1. Ge1 Ni1 in C2/m: optB86b-vdW volume per atom 13.6 A^3/atom [experiment: Ge1 Ni1 (Pnma): volume 13.40 Å³/atom (diffraction)]
2. Mg1 N1 Ni1 in P4/mmm: LDA calculated E_gap 0.00 eV
3. Ba3Ga2O6 in R-3c: SevenNet-0+D3(BJ) (machine-learned potential) formation energy per atom -2.41 eV per atom
4. Co5 Mo1 Rh1 Ta1 in P4/mmm: MACE-MPA-0 (machine-learned potential) minimum optical phonon frequency ω_min at the Γ point (imaginary modes negative) 121.6 cm-1
5. Pb1 S1 in Amm2, under biaxial strain of +0.5% in the (001) plane: PET-OMAD-S (machine-learned potential) (remark: doubtful: it relaxed to a cell whose proportions differ from the given one's by over 8%) energy relative to the unstrained structure 0.124 meV atom⁻¹, ⟨σ∥⟩ (tension positive) 0.135 GPa
6. Rh4Ni3 in Cm: r²SCAN near-Fermi-level density of states (DOS, window half-width ≈ 0.2 eV) 1.172 states/eV per atom, electron spin polarization in an energy window around EF -18.09 %, maximum spin magnetic moment on a single atom 0.862 μB
7. Ag1 La1 O4 Ti1 in P4/nmm, P = 9 GPa: r²SCAN effective mass of electrons 0.69 m₀
8. Al2 In1 Pt1 Sb2 Sr3 in Amm2: LDA (remark: doubtful: it includes the strain energy of another functional's geometry) formation energy per atom -0.80 eV per atom
9. As1 Cu1 N1 P1 in I212121: r²SCAN (remark: doubtful) formation energy per atom 0.05 eV per atom
10. As1 Ca2 P1 Pb1 Sn1 in P4mm, under biaxial strain of +2% in the (001) plane: r²SCAN near-Fermi-level density of states (DOS, window half-width ≈ 0.2 eV) 0.239 states/eV per atom, energy relative to the unstrained structure 7.676 meV atom⁻¹, ⟨σ∥⟩ (tension positive) 2.146 GPa
11. Co4 Ga1 Ge2 Li1 in P4/mmm: r²SCAN formation energy per atom -0.12 eV per atom
12. Ne in Im-3m, under biaxial strain of +3% in the (001) plane: r²SCAN+D3(BJ) (remark: doubtful: two programs disagree under rVV10) volume per atom 17.6 A^3/atom